First-principles data

NbTa2Si2 in P4/mbm, #127; r²SCAN; density of states at the Fermi energy including spin-orbit interaction: 0.59 per eV per atom; cohesive energy per atom with spin-orbit coupling (SOC): 6.76 eV atom⁻¹
NiCoHf2 in Fm-3m, #225; r²SCAN; N(EF): 0.70 per eV per atom
Sn3BaSb2 in C2/m, #12; r2SCAN+rVV10; electric field gradient Vzz at Ba: 2.24 ×10²¹ V/m²; EFG asymmetry (Ba): 0.49; size of the Ba NMR quadrupolar coupling CQ: 12.8 MHz; Ba NQR frequency ν_NQR (highest line): 6.65 MHz
PtIr3La2Ge4 in P-4m2, #115; r²SCAN; ε″ (interband, 0.5 eV): 44; ε″ (interband, 0.75 eV): 39; ε″ (interband, 1 eV): 41; ε″ (interband, 1.25 eV): 37; ε″ (interband, 1.5 eV): 25; ε″ (interband, 2 eV): 12
ZrPTe in Immm, #71; r²SCAN; volume-normalized absorption cross section of a small nanosphere in water (400–700 nm): 9.0 μm²/μm³; volume-normalized absorption cross section of a small nanosphere in water (700–1350 nm): 4.2 μm²/μm³
Al2PtRhNi2Ti2 in P-4m2, #115; r²SCAN; shortest Ti–Ni bond length: 2.59 Å; shortest Ti–Rh bond length: 2.59 Å; shortest Ni–Al bond length: 2.60 Å; shortest Pt–Al bond length: 2.62 Å
CaSbO2Br in P21/m; r²SCAN; effective mass of electrons: 1.00 mₑ
hexagonal gadolinium hydroxide; r²SCAN; magnetic moment per atom: 0.00 μB per atom; vs lab value: saturation moment per atom 0.9986 μB (powder, in a saturating field, 2 K, SQUID magnetisation)
EuNa2F6 in Amm2, #38; r²SCAN; shortest Eu–F bond length: 2.22 Å; shortest Na–F bond length: 2.25 Å
Ga2Cu2CaBa in P-3m1, #164; r²SCAN; size of the Ca NMR quadrupolar coupling CQ: 0.473 MHz; Ca NQR frequency ν_NQR (highest line): 0.101 MHz; electric field gradient Vzz at Cu: 3.77 ×10²¹ V/m²; EFG asymmetry (Cu): 0.00; size of the Cu NMR quadrupolar coupling CQ: 20.1 MHz; Cu NQR frequency ν_NQR (highest line): 10.0 MHz
GaAgBa2N in P21/m, #11; r2SCAN+rVV10; CIE 1976 lightness: 61; a*: 9; colour coordinate b*: -3; C* (CIELAB color): 10
Ga2AgRbCl8 in P-3, #147; HSE06; calculated band-gap energy: 4.61 eV
Zn2Pd2Ba in Fddd, #70; r²SCAN; electric field gradient Vzz at Ba: -7.13 ×10²¹ V/m²; EFG asymmetry (Ba): 0.65; size of the Ba NMR quadrupolar coupling CQ: 40.7 MHz; Ba NQR frequency ν_NQR (highest line): 21.7 MHz; electric field gradient Vzz at Pd: 9.13 ×10²¹ V/m²; EFG asymmetry (Pd): 0.98
InBiBa2S5 in Cmc21, #36; r2SCAN+rVV10; splitting of the top two valence bands: 0.24 eV
Ag3CuRh2O6 in C2/m; r2SCAN+U; electric field gradient Vzz at Cu: 9.20 ×10²¹ V/m²; EFG asymmetry (Cu): 0.10; size of the Cu NMR quadrupolar coupling CQ: 48.9 MHz; Cu NQR frequency ν_NQR (highest line): 24.5 MHz; electric field gradient Vzz at Rh: -0.49 ×10²¹ V/m²; EFG asymmetry (Rh): 0.76
vanadium dioxyfluoride in P1, #1; r²SCAN; elastic tensor component C44: 16.4 GPa; elastic tensor component C55: 62.8 GPa; elastic tensor component C66: 49.4 GPa; elastic tensor component C14: -3.0 GPa; elastic tensor component C15: -3.7 GPa; elastic tensor component C16: -11.5 GPa
winstanleyite (titanium tellurite); r²SCAN; non-SOC r2SCAN band gap: 3.16 eV
Ga2InKBr8 in P-3, #147; r2SCAN+rVV10; energy above hull (E_hull): 38 meV atom⁻¹; cohesive energy of the solid: 2.88 eV atom⁻¹; density: 3.68 g/cc
AlGaScY in F-43m, #216; r²SCAN; ε″ (interband, 0.5 eV): 7.3; ε″ (interband, 0.75 eV): 12; ε″ (interband, 1 eV): 25; ε″ (interband, 1.25 eV): 34; ε″ (interband, 1.5 eV): 38; ε″ (interband, 2 eV): 27
C18H16ClN3O2 in P-1, #2; HSE06; calculated band-gap energy: 3.87 eV
PtCo3 in Imm2, #44; r²SCAN; on-site magnetic moment m_Pt: 0.42 μB
Li12Na3CsGe4O16 in I4/m, #87; r²SCAN; splitting of the top two valence bands: 0.04 eV
Sr2Ba3Si2N6 in C2/c, #15; r²SCAN; elastic tensor component C11: 149 GPa; elastic tensor component C12: 64.6 GPa; elastic tensor component C13: 50.9 GPa; elastic tensor component C22: 95.1 GPa; elastic tensor component C23: 65.0 GPa; elastic tensor component C33: 142 GPa
AlGaAu6 in I4/mmm, #139; r²SCAN; real part of the dielectric function at 633 nm: -12; optical dielectric constant (imaginary part, 633 nm): 11
GaIrMg in I212121, #24; r²SCAN; bulk modulus B0: 139 GPa
Ga3RhLa3 in C2/m, #12; r²SCAN; number of electrons in occupied 5d states per La atom: 2.1; occupied La 5d band centre relative to EF: -1.77 eV; number of electrons in occupied 4f states per La atom: 0.2; occupied La 4f band centre relative to EF: -1.24 eV; number of electrons in occupied 4d states per Rh atom: 8.3; occupied Rh 4d band centre relative to EF: -2.43 eV
ZnRh4Ge2 in P4/mmm, #123; r²SCAN; heat of formation: -0.52 eV atom⁻¹
SrCu5P2 in Immm; r²SCAN; volume-normalized absorption cross section of a small nanosphere in water (400–700 nm): 15 μm²/μm³; volume-normalized absorption cross section of a small nanosphere in water (700–1350 nm): 14 μm²/μm³
YbEuSi4N7 in P63mc, #186; r²SCAN; ε″ (interband, 0.5 eV): 0.10; ε″ (interband, 0.75 eV): 0.06; ε″ (interband, 1 eV): 0.26; ε″ (interband, 1.25 eV): 0.01; ε″ (interband, 1.5 eV): 0.11; ε″ (interband, 2 eV): 0.11
Au2Rb2SeS in Amm2, #38; r2SCAN+rVV10; average Bader volume per Rb atom: 27.2 Å^3; average Bader volume per Au atom: 31.3 Å^3; average Bader volume per Se atom: 33.2 Å^3; average Bader volume per S atom: 30.2 Å^3
RuCo2Sc8 in C2/m, #12; r²SCAN; bare intraband plasma frequency ħω_p: 2.29 eV; lowest bare plasma energy over all polarisations: 1.57 eV; lowest plasmon energy: 13.18 eV; solar energy absorption of an opaque layer: 48 %; T_lum (film thickness 10 nm): 22 %; hyperbolic window width: 0.00 eV
CoYB4 in I4/mmm, #139; r²SCAN; number of electrons in occupied 4d states per Y atom: 1.9; occupied Y 4d band centre relative to EF: -3.78 eV; number of electrons in occupied 3d states per Co atom: 7.7; occupied Co 3d band centre relative to EF: -1.92 eV; number of electrons in occupied 2p states per B atom: 2.5; occupied B 2p band centre relative to EF: -4.52 eV